DFT results

formula & symmetry & case & method & remark & result & lab value \\
\hline
InGaPAs & R3m, no. 160 & -2.4% (0001) biaxial strain & HSE06 & - & calculated smallest direct gap 0.936 eV & - \\
BaSrZr$_2$O$_6$ (barium strontium zirconium oxide) & R3m, no. 160 & - & PBEsol & - & volume 14 Å³/atom & - \\
Cr$_3$Si (chromium silicide) & Pm-3n, no. 223 & -2.4% (111) biaxial strain & LAK & - & volume 11 Å³/atom & unstrained Cr3Si (Pm-3n): volume = 11.81 Å³/atom (diffraction) \\
Ga$_2$PAs & P3m1, no. 156 & under uniaxial strain of +1.6% in the [0001] direction, other dimensions fixed & HSE06@PBE & - & calculated band gap 1.6 eV & unstrained Ga2PAs (alloy, F-43m): band gap = 2.0 eV (300 K) \\
Ga4PAs3 & P3m1 & - & GW (G₀W₀@PBE) & - & calculated band gap 1.2 eV & Ga4PAs3 (alloy, F-43m): band gap = 1.72 eV (film, photoluminescence) \\
SnGe$_2$N$_4$ & Imma, no. 74 & +1% (001) biaxial strain & LDA & - & mean electron effective mass 0.15 m_e & - \\
Ga5AlP4As2 & Cm & -4.5% biaxial strain in the (100) plane & PBEsol & - & longest distance from As to its first shell of neighbours 2.402 Å; strain normal to the (100) plane 4.023 % & - \\
Ti-Nb-Ru compound TiNbRu$_2$ & P4/mmm, no. 123 & under uniaxial strain of -1.5% in the [110] direction & PBEsol & without LO-TO splitting & highest zone-center phonon frequency 300 cm-1 & - \\